Computed values

When Sc3GeN2 (P63/mmc) (at 6 GPa) is calculated with r²SCAN, the average volume per atom is 13.6 Å³ per atom.

We ran rev-vdW-DF2 on Zr3TiS4Se4 (P3m1) and found that its average volume per atom is 22.9 Å³ per atom.

We ran r²SCAN on Sc2GeSe4 (P1) (P1 order with 50% unlike pairs) and found that its average volume per atom is 24.4 Å³ per atom.

We ran r²SCAN-L on In2Sc6N (Fm-3m) (+3% biaxial strain in the (111) plane) and found that its average volume per atom is 21.1 Å³ per atom.

We ran r²SCAN on Pd5AuSn3 (P63/mcm) and found that its average volume per atom is 17.2 Å³ per atom.

When BiAg2ScS4 (P2/m) is calculated with GGA-PBEsol, the average volume per atom is 20.0 Å³ per atom.

We ran r²SCAN on ScTi2AsO6 (R3) and found that its average volume per atom is 11.9 Å³ per atom.

We ran HSE on ordered Cd0.5Zn0.5Te (Aem2) and found that its average volume per atom is 32.0 Å³ per atom.

When In6MoO12 (R-3) is calculated with r²SCAN+D3(BJ), the average volume per atom is 12.2 Å³ per atom.

When AuLa3N3 (P4/mmm) (+0.75% uniaxial strain along [100]) is calculated with PET-OMAD-S (machine-learned potential), the average volume per atom is 18.4 Å³ per atom.

We ran r²SCAN on niobium tetratelluride (P4/mcc) (+1.5% uniaxial strain along [001]) and found that its average volume per atom is 30.5 Å³ per atom. Measurements on unstrained NbTe4 (P4/mcc) find a volume of 27.67 Å³/atom (diffraction).

When PtRuTa2 (Cmmm) (+0.8% uniaxial strain along [001]) is calculated with GGA-PBEsol, the average volume per atom is 15.8 Å³ per atom.

We ran rev-vdW-DF2 on Ge6SnSe8 (R-3) and found that its average volume per atom is 25.8 Å³ per atom.

When ZnMg3SeS2Te (Pmm2) (Pmm2 order with 57% unlike pairs) is calculated with PET-OMat-S (machine-learned potential), the average volume per atom is 25.7 Å³ per atom.

When Ni4PdPtCo2 (Pmm2) is calculated with MACE-MPA-0 (machine-learned potential), the average volume per atom is 12.2 Å³ per atom.

We ran r²SCAN-L on Mg3Al3Si2TaO14 (P321) and found that its average volume per atom is 10.6 Å³ per atom.